Al2AsBP2 (P3m1) | PET-MAD-S 1.6 (machine-learned potential) | elastic modulus C44: 49.87 GPa | ν_H: 0.234 | empirically estimated Vickers hardness: 8.955 GPa | longitudinal sound velocity v_l (polycrystalline): 7.496 km/s | polycrystalline shear wave velocity: 4.418 km/s | Debye characteristic temperature from elastic data: 552.4 K
SbSc (P63/mmc), started as NiAs type | HSE06 hybrid DFT | volume per atom: 25.8 Å³ per atom; vs observed: SbSc (Fm-3m): volume = 24.87 Å³/atom (diffraction)
IrIn2 (Fddd), -1.5% biaxial strain in the (001) plane | GGA-PBEsol | DOS near E_F (about ±0.4 eV): 0.522 states/eV per atom | E_strain: 6.546 meV/atom | average in-plane normal stress (+ tensile, − compressive): -3.655 GPa
Au4Sn2BiSb (Cccm) | r2SCAN meta-GGA | DOS near E_F (about ±0.4 eV): 0.438 states/eV per atom
TiPtSn (P63/mmc) | MS-B86bl | heat of formation: -0.71 eV/atom
Al4Ti5 (P63/mcm) | PET-OMat-S (machine-learned potential) | volume per atom: 16.4 Å³ per atom
CCdN2 (R-3m), -2.4% biaxial strain in the (0001) plane | GLLB-SC (remark: doubtful) | hole effective mass (harmonic mean over directions): 1.493 m_0
ZnCu2Al2Te6 (P1) | PET-OMat-S (machine-learned potential) | volume per atom: 29.3 Å³ per atom
MgTe2 (R-3m) | GGA-PBEsol | DOS near E_F (about ±0.2 eV): 0.180 states/eV per atom | mean Fermi velocity ⟨v_F⟩: 3.381 10⁵ m/s
Hf2Mn4Al3 (P-3m1), spins ferromagnetic | GGA-PBEsol | a-axis length: 4.269 Å | lattice parameter c: 7.890 Å | ρ: 8.771 g/cm^3 | average nearest-neighbor distance: 2.473 Å
BaAuBiS3 (P21/m) | r2SCAN meta-GGA | average Au-site bond length (6 nearest neighbors): 2.861 Å
Au3In3Pd2 (P-62m) | MACE-MPA-0 (machine-learned potential) | volume per atom: 19.3 Å³ per atom